Relaxed structures from a DFT study of S on O's site in ZrSiO4 (I41/amd)

They can include metastable forms and reference structures, such as a clean host or a free molecule. Learned potentials proposed many of the starting structures, and made any amorphous part.

A periodic cell (O167SSi42Zr42, charge +4), relaxed in r2SCAN:
252
Lattice="-13.2452 0 5.988 -6.6226 -13.2452 0 3.3113 3.3113 14.9701" pbc="T T T"
O -4.525 -8.324 0.295
Si -3.299 -4.953 0.735
O -6.847 -10.188 1.203
O -9.979 -12.81 1.827
O -3.289 -6.177 1.803
O -3.293 -3.742 1.82
Si -6.621 -4.913 2.241
Zr -3.33 -1.66 2.25
O -7.842 -8.142 2.631
O -5.376 -8.09 2.565
O -1.178 -1.605 2.633
Si -6.837 -10.72 2.695
O -5.405 -1.637 2.675
O -7.868 -11.741 3.329
O -12.029 -11.578 3.315
O -7.829 -4.984 3.325
O -5.406 -4.984 3.319
Si -6.577 -8.165 3.625
Zr -9.986 -11.609 3.745
Zr -9.934 -4.972 3.738
Zr -3.304 -4.97 3.741
Si -6.63 -1.644 3.738
O -6.506 -9.809 4.068
O -9.867 -9.518 4.152
O -9.923 -7.071 4.168
O -3.326 -7.071 4.158
O -9.913 -2.865 4.153
O -3.288 -2.874 4.159
O -3.298 -0.436 4.173
O -13.245 -9.527 4.8
O -13.234 -7.092 4.799
O -6.62 -2.875 4.804
O 0.055 -0.462 4.809
O -6.628 -0.427 4.817
O -6.596 -7.215 4.896
Zr -13.236 -11.599 5.229
Si -9.892 -8.3 5.232
Zr -13.241 -5.03 5.196
Zr -6.619 -4.943 5.231
Si -9.924 -1.657 5.235
Si -3.296 -1.662 5.242
Zr -6.712 -11.768 5.399
O -15.436 -11.563 5.557
O -11.169 -11.593 5.662
O -8.734 -11.595 5.691
O -11.15 -4.974 5.656
O -8.702 -4.99 5.655
O -4.54 -4.978 5.656
O -2.098 -4.983 5.654
O -17.983 -11.77 6.217
O -15.326 -8.303 6.286
O -11.119 -8.313 6.299
O -8.65 -8.344 6.29
O -4.585 -8.331 6.296
O -11.139 -1.714 6.321
O -8.703 -1.664 6.307
O -4.522 -1.661 6.305
O -2.071 -1.644 6.309
Zr -13.224 -8.309 6.714
Si -9.925 -5 6.724
Si -3.316 -4.979 6.729
Zr -13.253 -1.893 6.742
Zr -6.605 -1.655 6.735
Si -16.353 -11.595 6.839
Si -9.967 -11.596 6.757
Zr -6.618 -8.186 6.875
O -13.273 -10.396 7.149
O -6.614 -10.368 7.094
O -13.235 -6.249 7.142
O -13.254 -3.846 7.149
O -6.621 -3.736 7.144
O -6.624 -6.155 7.176
O -6.651 0.44 7.157
O -0.009 0.435 7.208
S -18.837 -12.616 7.329
O -16.439 -10.361 7.841
O -9.942 -10.374 7.812
O -9.915 -6.222 7.79
O -3.332 -6.204 7.798
O -9.917 -3.783 7.806
O -3.306 -3.756 7.799
O -3.314 0.427 7.808
O -9.676 0.421 7.865
Si -13.2 -11.598 8.239
Zr -9.943 -8.295 8.237
Zr -3.298 -8.284 8.228
Zr -16.516 -8.23 8.204
Si -13.24 -5.065 8.24
Si -6.622 -4.926 8.246
Zr -9.88 -1.737 8.243
Zr -3.303 -1.663 8.236
Si -6.613 -11.542 8.255
O -14.458 -8.294 8.647
O -12.022 -8.312 8.643
O -5.393 -1.644 8.65
O -18.675 -11.729 8.682
O -7.831 -8.267 8.688
O -5.4 -8.259 8.699
O -12.012 -1.768 8.669
O -7.824 -1.676 8.661
O -1.209 -1.67 8.658
O -14.401 -11.576 9.348
O -11.988 -11.595 9.3
O -14.463 -5.014 9.297
O -12.018 -5.009 9.294
O -7.842 -4.95 9.309
O -5.401 -4.951 9.306
O -1.212 1.708 9.302
O 1.226 1.707 9.319
Si -13.239 -8.303 9.719
Zr -9.927 -4.99 9.733
Zr -3.312 -4.958 9.715
Si -13.236 -1.706 9.734
Si -6.602 -1.65 9.734
Si 0.008 -1.649 9.735
Zr -3.289 1.652 9.737
Zr -16.394 -11.598 9.768
Si -6.62 -8.265 9.776
O -16.626 -9.511 10.13
O -9.93 -9.5 10.15
O -9.942 -7.067 10.143
O -9.912 -2.882 10.149
O -9.976 -0.438 10.145
O -3.292 -0.43 10.145
O -3.265 -7.05 10.17
O -3.308 -2.869 10.151
O -13.246 -9.517 10.798
O -6.623 -9.486 10.836
O -13.246 -7.082 10.788
O -6.63 -7.045 10.831
O -13.288 -2.907 10.807
O -6.606 -2.864 10.806
O -6.62 -0.423 10.797
O 0.018 -0.422 10.797
Si -16.596 -8.294 11.217
Si -9.95 -8.281 11.218
Si -3.27 -8.266 11.236
Zr -13.246 -5.004 11.223
Zr -6.626 -4.947 11.232
Si -9.943 -1.662 11.225
Si -3.304 -1.645 11.221
Zr -6.573 1.649 11.259
Zr 0.016 1.66 11.255
O -17.819 -11.596 11.55
O -11.158 -4.963 11.64
O -8.717 -4.976 11.646
O -4.53 -4.949 11.638
O -2.08 -4.944 11.63
O -15.362 -11.584 11.653
O -4.509 1.666 11.653
O -2.07 1.67 11.653
O 2.107 1.727 11.7
O -15.371 -8.299 12.283
O -11.166 -8.28 12.287
O -8.73 -8.268 12.294
O -4.525 -8.255 12.297
O -11.169 -1.681 12.29
O -8.721 -1.634 12.291
O -4.524 -1.625 12.294
O -2.083 -1.633 12.294
Si -16.619 -11.586 12.7
Zr -13.256 -8.293 12.694
Zr -6.681 -8.273 12.72
Si -9.939 -4.959 12.716
Si -3.303 -4.912 12.682
Zr -6.622 -1.651 12.719
Zr 0.003 -1.659 12.724
Si -3.288 1.685 12.723
Zr -13.239 -1.737 12.761
O -13.251 -10.376 13.148
O -13.252 -6.209 13.136
O -13.246 -3.779 13.145
O -6.644 -3.743 13.135
O -6.623 0.442 13.147
O -6.62 -10.357 13.171
O -6.599 -6.192 13.164
O 0.019 0.442 13.153
O -16.613 -10.369 13.776
O -9.921 -10.344 13.792
O -9.942 -6.176 13.789
O -3.304 -6.131 13.772
O -9.934 -3.739 13.787
O -3.297 -3.696 13.758
O -10.003 0.442 13.769
O -3.299 0.472 13.799
Zr -3.475 -8.145 14.138
Zr -9.948 -8.258 14.205
Si -13.247 -4.999 14.216
Si -6.63 -4.954 14.213
Zr -9.928 -1.65 14.211
Zr -3.31 -1.583 14.199
Si -6.631 1.654 14.227
Si 0.009 1.657 14.23
O -14.47 -8.293 14.613
O -12.025 -8.285 14.616
O -7.846 -8.249 14.641
O -12.024 -1.667 14.642
O -7.844 -1.64 14.639
O -5.402 -1.642 14.638
O -1.211 -1.643 14.638
O -5.408 -8.324 14.677
O -14.465 -4.981 15.284
O -12.029 -4.974 15.287
O -7.843 -4.966 15.293
O -5.405 -4.912 15.275
O -7.857 1.65 15.295
O -5.411 1.661 15.297
O -1.207 1.655 15.306
O 1.239 1.655 15.305
Zr -3.315 -4.796 15.634
Si -13.246 -8.286 15.667
Si -6.654 -8.278 15.734
Zr -9.938 -4.954 15.7
Si -6.623 -1.645 15.708
Zr -9.933 1.664 15.733
Zr -3.314 1.69 15.713
O -9.918 -9.482 16.127
O -9.925 -7.045 16.127
O -9.928 -2.866 16.133
O -3.317 -2.789 16.1
O -9.936 -0.414 16.147
O -16.513 -9.486 16.158
O -3.311 -0.378 16.157
O -13.245 -9.497 16.758
O -13.242 -7.071 16.75
O -6.579 -7.057 16.797
O -13.241 -2.869 16.794
O -6.633 -2.86 16.79
O -6.62 -0.432 16.791
Si -9.912 -8.264 17.185
Zr -13.245 -4.949 17.191
Zr -6.646 -4.936 17.198
Si -9.931 -1.647 17.204
Zr -6.628 1.636 17.213
O -11.16 -4.992 17.632
O -8.711 -4.984 17.633
O -4.543 1.693 17.646
O -8.707 1.707 17.685
O -11.132 -8.282 18.256
O -11.146 -1.666 18.283
O -8.713 -1.657 18.284
O -15.335 -8.266 18.378
Zr -13.172 -8.289 18.56
Si -9.936 -4.995 18.694
Si -9.921 1.717 18.767
O -13.293 -6.248 19.133
O -13.234 -3.776 19.119
O -6.662 2.917 19.172
O -9.933 0.438 19.79
O -9.915 2.911 19.921
Si -13.238 -5.001 20.182
O -12.011 -1.659 20.622

A periodic cell (O167SSi42Zr42, charge -2), relaxed in r2SCAN:
252
Lattice="-13.2452 0 5.988 -6.6226 -13.2452 0 3.3113 3.3113 14.9701" pbc="T T T"
O -4.529 -8.239 0.276
Si -3.307 -4.955 0.74
O -6.625 -10.217 1.012
S -6.626 -12.744 1.416
O -9.912 -12.805 1.824
O -3.27 -6.171 1.809
O -3.331 -3.744 1.819
Si -6.624 -4.946 2.232
Zr -3.292 -1.652 2.25
Si -6.627 -10.686 2.611
O -5.352 -8.051 2.625
O -7.895 -8.049 2.625
O -1.244 -1.817 2.707
O -5.396 -1.656 2.672
O -12.021 -11.586 3.324
O -7.849 -4.979 3.293
O -5.402 -4.985 3.296
O -7.873 -11.41 3.494
O -5.381 -11.409 3.492
Si -6.624 -8.567 3.621
Zr -9.934 -4.976 3.734
Zr -3.314 -4.97 3.734
Si -6.614 -1.691 3.748
Zr -9.895 -11.579 3.776
O -9.922 -9.478 4.178
O -9.981 -7.04 4.185
O -3.268 -7.038 4.184
O -9.919 -2.885 4.154
O -3.338 -2.89 4.181
O -3.295 -0.444 4.171
O -13.251 -9.52 4.813
O -6.625 -7.175 4.763
O -13.247 -7.081 4.813
O -6.621 -2.919 4.805
O -6.618 -0.464 4.817
O -0.001 -0.466 4.807
O -6.623 -9.497 5.052
Zr -13.249 -11.617 5.246
Si -9.947 -8.265 5.25
Zr -6.624 -5.112 5.192
Zr -13.241 -5.006 5.235
Si -9.927 -1.673 5.235
Si -3.314 -1.663 5.241
Zr -6.628 -11.604 5.331
O -17.743 -11.546 5.608
O -15.332 -11.598 5.687
O -11.167 -11.59 5.681
O -8.728 -11.634 5.746
O -11.152 -4.963 5.667
O -8.714 -4.993 5.651
O -4.535 -4.996 5.654
O -2.089 -4.957 5.669
O -15.334 -8.291 6.299
O -11.173 -8.294 6.318
O -8.75 -8.258 6.346
O -4.499 -8.257 6.346
O -11.139 -1.724 6.305
O -8.709 -1.657 6.305
O -4.532 -1.654 6.315
O -2.099 -1.666 6.321
Si -16.58 -11.586 6.74
Zr -13.256 -8.315 6.743
Zr -6.626 -8.288 6.728
Si -9.926 -4.975 6.732
Si -3.319 -4.973 6.726
Zr -13.245 -1.763 6.7
Zr -6.628 -1.697 6.723
Si -9.966 -11.602 6.771
O -6.629 -6.197 7.142
O -13.248 -3.83 7.143
O -13.247 -10.396 7.166
O -13.246 -6.239 7.17
O -6.628 -3.761 7.152
O -6.626 0.409 7.167
O -0.005 0.393 7.207
O -6.628 -10.398 7.255
O -16.608 -10.363 7.81
O -9.958 -10.381 7.841
O -9.947 -6.191 7.81
O -3.299 -6.186 7.806
O -9.906 -3.761 7.811
O -3.327 -3.753 7.801
O -9.961 0.435 7.811
O -3.355 0.425 7.841
Si -13.263 -11.617 8.238
Zr -16.593 -8.258 8.226
Zr -9.938 -8.283 8.237
Zr -3.314 -8.283 8.233
Si -13.246 -5.02 8.24
Si -6.627 -4.978 8.213
Zr -9.954 -1.658 8.229
Zr -3.322 -1.659 8.233
Si -0.005 1.613 8.28
O -14.467 -8.3 8.66
O -12.026 -8.299 8.67
O -7.855 -8.282 8.678
O -5.395 -8.282 8.678
O -12.003 -1.82 8.693
O -7.854 -1.668 8.653
O -5.409 -1.672 8.658
O -1.228 -1.671 8.662
O -14.479 -11.594 9.309
O -12.042 -11.605 9.316
O -14.461 -4.987 9.313
O -12.025 -4.997 9.309
O -7.841 -4.99 9.297
O -5.407 -4.985 9.286
O -1.23 1.607 9.344
O 1.223 1.609 9.339
Si -13.253 -8.293 9.732
Si -6.625 -8.291 9.732
Zr -9.934 -4.97 9.725
Zr -3.313 -4.969 9.709
Si -13.246 -1.697 9.727
Si -6.635 -1.663 9.72
Si -0.004 -1.665 9.727
Zr -3.326 1.654 9.745
Zr -16.606 -11.58 9.76
O -3.306 -7.056 10.147
O -3.316 -2.872 10.146
O -16.572 -9.48 10.168
O -9.934 -9.503 10.173
O -9.935 -7.06 10.16
O -9.912 -2.892 10.169
O -9.955 -0.446 10.154
O -3.319 -0.435 10.158
O -13.244 -9.508 10.81
O -6.63 -9.514 10.803
O -13.247 -7.073 10.806
O -6.626 -7.067 10.802
O -13.243 -2.899 10.837
O -6.631 -2.881 10.792
O 0.001 -0.451 10.806
O -6.633 -0.444 10.796
Si -16.549 -8.262 11.235
Si -9.932 -8.276 11.235
Si -3.309 -8.279 11.219
Zr -13.248 -4.979 11.231
Zr -6.629 -4.975 11.208
Si -9.938 -1.662 11.226
Si -3.315 -1.656 11.222
Zr -0.001 1.647 11.242
Zr -6.638 1.651 11.22
O -8.718 -4.976 11.645
O -4.537 -4.932 11.612
O -2.089 -4.931 11.615
O -17.771 -11.641 11.732
O -15.332 -11.59 11.669
O -11.156 -4.974 11.655
O 2.094 1.641 11.651
O -4.54 1.66 11.657
O -2.1 1.663 11.664
O -15.322 -8.288 12.304
O -11.152 -8.275 12.304
O -8.714 -8.276 12.309
O -4.543 -8.281 12.267
O -11.15 -1.665 12.308
O -8.717 -1.648 12.297
O -4.538 -1.642 12.288
O -2.093 -1.644 12.289
Zr -13.243 -8.288 12.727
Zr -6.617 -8.275 12.728
Si -9.934 -4.971 12.721
Si -3.313 -4.928 12.679
Zr -13.249 -1.676 12.717
Zr -6.629 -1.656 12.713
Zr 0.001 -1.661 12.716
Si -3.321 1.673 12.728
Si -9.912 1.64 12.758
O -13.239 -6.197 13.149
O -6.64 -6.173 13.123
O -6.645 -3.739 13.126
O -6.623 0.435 13.147
O -0.017 0.433 13.14
O -13.241 -10.374 13.153
O -6.621 -10.376 13.154
O -13.238 -3.758 13.159
O -3.314 -6.141 13.725
O -3.315 -3.696 13.74
O -16.539 -10.382 13.822
O -9.943 -10.355 13.799
O -9.933 -6.188 13.797
O -9.929 -3.751 13.791
O -9.896 0.423 13.831
O -3.318 0.455 13.797
Zr -9.926 -8.273 14.231
Zr -3.311 -8.237 14.211
Si -13.237 -4.98 14.222
Si -6.637 -4.957 14.199
Zr -9.936 -1.665 14.224
Zr -3.313 -1.616 14.209
Si -0.009 1.647 14.223
Si -6.617 1.652 14.222
O -14.46 -8.285 14.649
O -12.021 -8.283 14.648
O -5.438 -8.233 14.589
O -7.847 -1.652 14.633
O -5.411 -1.642 14.634
O -1.214 -1.642 14.633
O -7.85 -8.276 14.672
O -12.025 -1.67 14.651
O -5.409 -4.923 15.245
O -14.461 -4.978 15.284
O -12.018 -4.977 15.293
O -7.849 -4.969 15.277
O 1.204 1.593 15.289
O -7.832 1.653 15.297
O -5.396 1.657 15.292
O -1.232 1.669 15.288
Si -13.241 -8.285 15.72
Si -6.6 -8.27 15.724
Zr -9.921 -4.974 15.725
Zr -3.312 -4.86 15.652
Si -6.631 -1.644 15.707
Zr -9.926 1.647 15.734
Zr -3.306 1.674 15.731
O -16.554 -9.503 16.141
O -9.93 -2.885 16.138
O -3.313 -2.792 16.072
O -9.937 -9.492 16.151
O -9.942 -7.06 16.15
O -9.931 -0.45 16.152
O -3.312 -0.395 16.152
O -13.236 -9.505 16.789
O -13.238 -7.061 16.784
O -6.574 -7.047 16.791
O -13.248 -2.886 16.783
O -6.662 -2.855 16.78
O -6.624 -0.426 16.777
Si -9.928 -8.277 17.229
Zr -13.238 -4.973 17.207
Zr -6.585 -4.945 17.207
Si -9.932 -1.672 17.217
Zr -6.613 1.654 17.217
O -11.149 -4.975 17.638
O -8.714 -4.979 17.636
O -8.709 1.639 17.629
O -4.525 1.655 17.643
O -15.322 -8.28 18.255
O -11.152 -8.289 18.296
O -11.157 -1.684 18.28
O -8.716 -1.675 18.289
Zr -13.247 -8.28 18.719
Si -9.927 -4.989 18.711
Si -9.928 1.645 18.707
O -13.229 -6.178 19.113
O -13.228 -3.743 19.118
O -6.627 2.864 19.138
O -9.932 0.39 19.742
O -9.927 2.856 19.766
Si -13.233 -4.963 20.191
O -12.025 -1.651 20.62

A periodic cell (O167SSi42Zr42, charge -1, atomic moments summing to 0.5 μB), relaxed in r2SCAN:
252
Lattice="-13.2452 0 5.988 -6.6226 -13.2452 0 3.3113 3.3113 14.9701" pbc="T T T"
O -4.529 -8.242 0.296
Si -3.31 -4.967 0.744
O -6.625 -10.206 1.035
S -6.624 -12.761 1.367
O -9.901 -12.809 1.821
O -3.295 -6.184 1.815
O -3.325 -3.753 1.821
Si -6.623 -4.937 2.243
Zr -3.294 -1.658 2.247
Si -6.625 -10.949 2.502
O -7.869 -8.185 2.654
O -5.377 -8.185 2.653
O -1.236 -1.814 2.695
O -5.396 -1.653 2.672
O -12.025 -11.593 3.32
O -7.846 -4.962 3.308
O -5.404 -4.967 3.31
O -7.878 -11.394 3.484
O -5.372 -11.395 3.484
Si -6.623 -8.394 3.707
Zr -9.934 -4.975 3.737
Zr -3.314 -4.97 3.738
Si -6.615 -1.672 3.745
Zr -9.92 -11.581 3.773
O -9.947 -9.485 4.178
O -9.956 -7.05 4.178
O -3.293 -7.047 4.176
O -9.92 -2.885 4.156
O -3.333 -2.887 4.178
O -3.293 -0.443 4.167
O -13.248 -9.522 4.812
O -13.247 -7.088 4.811
O -6.625 -7.106 4.782
O -6.621 -2.896 4.81
O -6.619 -0.452 4.818
O -0.001 -0.45 4.788
O -6.623 -9.475 4.955
Zr -13.251 -11.611 5.244
Si -9.945 -8.27 5.248
Zr -13.244 -5.022 5.228
Zr -6.624 -5.023 5.219
Si -9.929 -1.672 5.236
Si -3.312 -1.66 5.24
Zr -6.625 -11.597 5.316
O -17.751 -11.542 5.61
O -15.334 -11.602 5.683
O -11.166 -11.594 5.678
O -8.726 -11.622 5.732
O -11.156 -4.974 5.665
O -8.716 -4.98 5.657
O -4.535 -4.98 5.659
O -2.09 -4.961 5.666
O -15.335 -8.294 6.305
O -11.166 -8.286 6.32
O -8.735 -8.269 6.331
O -4.514 -8.268 6.33
O -11.146 -1.726 6.304
O -8.712 -1.655 6.308
O -4.532 -1.652 6.314
O -2.096 -1.66 6.317
Si -16.579 -11.59 6.736
Zr -13.251 -8.32 6.741
Zr -6.625 -8.28 6.738
Si -9.932 -4.975 6.734
Si -3.315 -4.969 6.729
Zr -13.244 -1.822 6.699
Zr -6.627 -1.676 6.732
Si -9.96 -11.599 6.765
O -6.629 -6.191 7.146
O -13.247 -3.848 7.143
O -13.247 -10.394 7.166
O -6.626 -10.387 7.213
O -13.247 -6.25 7.168
O -6.629 -3.757 7.153
O -6.623 0.415 7.168
O -0.002 0.409 7.19
O -16.593 -10.369 7.809
O -9.955 -10.377 7.833
O -9.942 -6.193 7.809
O -3.306 -6.185 7.804
O -9.917 -3.761 7.812
O -3.319 -3.749 7.803
O -9.969 0.432 7.808
O -3.347 0.429 7.836
Si -13.254 -11.612 8.241
Zr -16.569 -8.275 8.231
Zr -9.937 -8.282 8.239
Zr -3.311 -8.282 8.229
Si -13.246 -5.039 8.243
Si -6.627 -4.974 8.221
Zr -9.95 -1.661 8.232
Zr -3.317 -1.655 8.235
Si -0.002 1.63 8.263
O -14.466 -8.301 8.661
O -12.025 -8.303 8.669
O -7.849 -8.282 8.668
O -5.399 -8.282 8.667
O -12.01 -1.816 8.682
O -7.851 -1.663 8.655
O -5.409 -1.667 8.657
O -1.224 -1.665 8.659
O -14.472 -11.599 9.309
O -12.035 -11.601 9.316
O -14.463 -4.996 9.312
O -12.026 -5.001 9.31
O -7.842 -4.981 9.3
O -5.406 -4.976 9.289
O -1.225 1.628 9.327
O 1.224 1.629 9.323
Si -13.25 -8.295 9.734
Si -6.624 -8.287 9.732
Zr -9.933 -4.97 9.727
Zr -3.312 -4.963 9.711
Si -13.245 -1.698 9.726
Si -6.632 -1.661 9.725
Si -0.001 -1.662 9.727
Zr -3.319 1.656 9.742
Zr -16.577 -11.583 9.76
O -3.309 -7.054 10.141
O -3.315 -2.868 10.147
O -16.547 -9.486 10.168
O -9.931 -9.5 10.168
O -9.934 -7.06 10.158
O -9.914 -2.889 10.167
O -9.954 -0.446 10.152
O -3.315 -0.432 10.157
O -13.247 -9.509 10.812
O -6.628 -9.508 10.803
O -13.247 -7.073 10.805
O -6.626 -7.063 10.8
O -13.244 -2.893 10.838
O -6.63 -2.879 10.796
O -6.628 -0.442 10.799
O 0.004 -0.446 10.803
Si -16.549 -8.267 11.234
Si -9.932 -8.276 11.234
Si -3.31 -8.277 11.209
Zr -13.247 -4.979 11.234
Zr -6.628 -4.971 11.214
Si -9.937 -1.661 11.227
Si -3.314 -1.652 11.223
Zr -6.628 1.649 11.227
Zr 0.003 1.65 11.236
O -8.716 -4.975 11.647
O -4.536 -4.929 11.617
O -2.089 -4.928 11.62
O 2.095 1.639 11.648
O -17.769 -11.629 11.719
O -15.329 -11.597 11.665
O -11.155 -4.973 11.654
O -4.534 1.66 11.657
O -2.093 1.663 11.66
O -15.327 -8.277 12.307
O -11.153 -8.276 12.303
O -8.714 -8.274 12.308
O -4.539 -8.276 12.265
O -11.152 -1.661 12.305
O -8.716 -1.648 12.299
O -4.535 -1.64 12.292
O -2.092 -1.643 12.292
Zr -13.242 -8.287 12.728
Zr -6.622 -8.276 12.726
Si -9.933 -4.971 12.721
Si -3.313 -4.919 12.682
Zr -13.247 -1.672 12.719
Zr -6.627 -1.656 12.718
Zr -0.001 -1.661 12.717
Si -3.313 1.672 12.726
Si -9.912 1.642 12.753
O -13.239 -6.194 13.148
O -6.632 -6.174 13.13
O -6.636 -3.74 13.134
O -6.619 0.433 13.15
O -0.013 0.431 13.141
O -13.24 -10.374 13.154
O -6.614 -10.376 13.154
O -13.241 -3.755 13.158
O -3.312 -6.133 13.733
O -16.536 -10.378 13.814
O -9.936 -10.357 13.798
O -9.933 -6.188 13.797
O -9.929 -3.751 13.791
O -3.314 -3.694 13.752
O -9.9 0.425 13.826
O -3.311 0.453 13.796
Zr -9.928 -8.273 14.229
Zr -3.311 -8.221 14.171
Si -13.24 -4.977 14.222
Si -6.631 -4.959 14.207
Zr -9.934 -1.664 14.223
Zr -3.312 -1.616 14.213
Si -0.003 1.645 14.221
Si -6.615 1.651 14.224
O -14.461 -8.283 14.648
O -12.022 -8.282 14.648
O -5.43 -8.229 14.592
O -12.024 -1.667 14.648
O -7.843 -1.661 14.641
O -5.405 -1.646 14.64
O -1.218 -1.648 14.638
O -7.847 -8.283 14.665
O -14.462 -4.977 15.285
O -12.02 -4.975 15.293
O -7.845 -4.972 15.285
O -5.407 -4.929 15.265
O 1.214 1.589 15.288
O -7.832 1.651 15.298
O -5.395 1.654 15.294
O -1.223 1.667 15.291
Si -13.241 -8.284 15.72
Si -6.601 -8.275 15.719
Zr -9.927 -4.974 15.719
Zr -3.311 -4.866 15.658
Si -6.624 -1.654 15.713
Zr -9.925 1.646 15.729
Zr -3.305 1.675 15.726
O -16.554 -9.503 16.135
O -9.938 -9.493 16.149
O -9.938 -7.06 16.148
O -9.932 -2.887 16.137
O -3.312 -2.813 16.112
O -3.31 -0.401 16.149
O -9.932 -0.451 16.151
O -13.238 -9.504 16.79
O -13.239 -7.061 16.786
O -6.59 -7.054 16.79
O -13.247 -2.882 16.785
O -6.634 -2.869 16.787
O -6.625 -0.434 16.784
Si -9.932 -8.277 17.224
Zr -13.24 -4.971 17.208
Zr -6.609 -4.962 17.212
Si -9.933 -1.673 17.214
Zr -6.616 1.653 17.216
O -11.15 -4.979 17.636
O -8.715 -4.979 17.635
O -8.71 1.637 17.631
O -4.525 1.658 17.643
O -15.327 -8.276 18.253
O -11.154 -8.286 18.294
O -11.155 -1.686 18.282
O -8.715 -1.683 18.286
Zr -13.245 -8.279 18.715
Si -9.931 -4.994 18.707
Si -9.929 1.644 18.708
O -13.236 -6.178 19.119
O -13.232 -3.745 19.125
O -6.63 2.866 19.14
O -9.932 0.386 19.746
O -9.929 2.852 19.772
Si -13.237 -4.964 20.198
O -12.025 -1.663 20.627
